When ZnMn2O4 in I41/amd, tetragonal is calculated with PBE+U (remark: not the ground state), the largest local magnetic moment (spin contribution) is 3.851 μB.
We ran PBE+D3(BJ) on Sb_Be in BeBr2 in C2/c, monoclinic (on 1 of 10 sublattice sites) and found that its mean dopant–neighbour distance over the 4 closest atoms is 2.834 angstrom and its relative change in volume per atom is 8.620 %.
When a neutral Si-on-Ni antisite (site 3 of 3) in PdNi3Si4 in Pm (32-atom cell) is calculated with DFT-PBEsol, the mean density of states in a window of roughly ±0.4 eV centred on E_F is 0.326 states/eV per atom.
We ran DFT-r2SCAN on LuThAl6(11-20) surface in P-6m2, hexagonal (15.7 Å thick layer) and found that its work function φ is 3.78 eV.
We ran DFT-PBE on neutral V_Al in Zr2AlN MAX phase (cell size N_atoms = 32) and found that its mean density of states in a window of roughly ±0.4 eV centred on E_F is 0.478 states/eV per atom.
When Co4Pt2Ni in C2/m, monoclinic is calculated with MACE-MPA-0 (machine-learned potential), the lowest ω_opt(Γ) (< 0 if imaginary) is 80.28 cm^-1.
We ran DFT-PBEsol on Zn2STe in P3m1, trigonal and found that its Hill-averaged shear modulus G_H is 26.91 GPa, its VRH-averaged elastic modulus E is 70.19 GPa, its c11 is 96.77 GPa, its c12 is 42.70 GPa, its c13 is 34.82 GPa and its c33 is 120.5 GPa.
When CsB3H3 in Fm-3m, cubic is calculated with DFT-PBEsol, the average electronic part of the relative permittivity is 2.878, the mean long-wavelength refractive index is 1.697 and the birefringence Δn (n_e − n_o) is 0.000.
We ran DFT-r2SCAN on Ti3CrN4 in Pm-3m and found that its mean density of states in a window of roughly ±0.4 eV centred on E_F is 0.387 states/eV per atom, its degree of spin polarisation around E_F is -1.10 % and its largest local magnetic moment (spin contribution) is 2.655 μB.
We ran RPBE on neutral O_i in HfZrTi2O8 in Pmm2, orthorhombic (48-atom supercell, referenced to the pure elements) (remark: doubtful: it includes the strain energy of another functional's geometry) and found that its formation energy E_f is 1.12 eV.
When ZrSnS4 in P2/m is calculated with PBE+D3(BJ), the unit cell dimension a is 5.747 angstrom, the lattice constant b is 3.637 angstrom and the c-axis lattice parameter is 6.388 angstrom.
When SnSi3 in Cmcm, orthorhombic is calculated with DFT-PBEsol, the average volume per atom is 23.7 Å3/atom.
When neutral Si_C in Si3CGe2 in P3m1, trigonal (cell size N_atoms = 24) is calculated with GFN1-xTB (tight binding), the mean density of states in a window of roughly ±0.4 eV centred on E_F is 0.201 states/eV per atom.
We ran PBE+D3 on neutral V_In in CuPt-type InGaAs2 (28-atom supercell, referenced to the pure elements) (remark: doubtful: it includes the strain energy of another functional's geometry) and found that its formation energy E_f is 2.61 eV.
When Heusler LiPd2Ga(110) surface (10.5 Å thick layer) is calculated with DFT-PBE, the mean density of states in a window of roughly ±0.2 eV centred on E_F is 0.349 states/eV per atom.
We ran r²SCAN+SOC on SnGeSeTe in R3m, rhombohedral and found that its computed E_g^dir is 0.235 eV.
When Pb2SnS2Se(11-20) surface in P3m1, trigonal (8.5 Å thick layer) is calculated with PW91, the ionisation energy is 4.47 eV.
When a freestanding sheet of Sn3S2Se4 is calculated with SCAN (remark: doubtful), the electron affinity is 5.30 eV.
When GeSiO4 in C2221, orthorhombic is calculated with DFT-PBEsol, the unit cell dimension a is 7.065 angstrom, the lattice constant b is 7.071 angstrom and the c-axis lattice parameter is 7.007 angstrom.
We ran MACE-MPA-0+D3(BJ) (machine-learned potential) on a sheet of WMoTe4 in Cm (1 layer) and found that its formation energy per atom is -0.05 eV atom⁻¹.
When a neutral Al-on-Sb antisite in a sheet of AlSb (36-atom cell, Al-rich) is calculated with WC (remark: doubtful: it includes the strain energy of another functional's geometry), the formation energy E_f is 0.40 eV.
When the (101) surface of TiSb2 in I4/mcm (4.3 Å film) is calculated with r²SCAN+SOC, the mean density of states in a window of roughly ±0.2 eV centred on E_F is 0.859 states/eV per atom.
When a neutral Sb vacancy (next to 2 Al and 2 Ga) in InGa2AlSb4 in Pmm2 (32-atom cell, from the pure elements) is calculated with MACE-MPA-0 (machine-learned potential) (remark: doubtful), the formation energy E_f is 2.73 eV.
We ran DFT (LDA) on RbGaF4(100) surface in I-4m2, tetragonal (7.4 Å thick layer) and found that its ionisation energy is 8.97 eV.
When InGaAl2N4(010) surface in Cm, monoclinic (4.8 Å thick layer) is calculated with PET-OMAD-S+D3(BJ) (machine-learned potential), the specific surface energy is 2.29 J/m^2.
We ran DFT-PBE on CoF3 in R-3c, rhombohedral (remark: not the ground state) and found that its unit cell dimension a is 5.103 angstrom, its c-axis lattice parameter is 13.14 angstrom, its density is 3.897 g/cc, its avg. NN distance r_NN is 1.908 angstrom and its minimum interatomic distance is 1.908 angstrom. When CoF3 (R-3c) is measured, a = 5.035, c = 13.223 Å (295 K, time-of-flight neutron powder diffraction) and the density is 3.88 g/cm³ (hexagonal).
When HfSn3O8 in I-42m, tetragonal is calculated with DFT-PBE, the highest Γ-point phonon frequency of the simulation cell is 697.1 cm^-1.
We ran DFT (LDA) on PdS2(010) surface in Pbca, orthorhombic (5.6 Å thick layer) and found that its avg. NN distance r_NN is 2.150 angstrom, its geometric slab thickness excluding atomic radii is 4.302 angstrom and its minimum interatomic distance is 2.092 angstrom.
We ran DFT-PBE on the (001) surface of Hf2ZrMoPb2 in Immm (22.7 Å film) and found that its mean density of states in a window of roughly ±0.2 eV centred on E_F is 0.558 states/eV per atom.
We ran DFT-PBEsol on CoNiAl2(001) surface in P21, monoclinic (4.6 Å thick layer) and found that its mean density of states in a window of roughly ±0.2 eV centred on E_F is 0.753 states/eV per atom.
When InGaN2(010) surface in R-3m, rhombohedral (6.4 Å thick layer) is calculated with MACE-MPA-0 (machine-learned potential), the specific surface energy is 1.13 J/m^2.
We ran PET-OMat-S (machine-learned potential) on Ti4CdAlC2(11-20) surface in P-6m2, hexagonal (6.1 Å thick layer) and found that its specific surface energy is 2.10 J/m^2.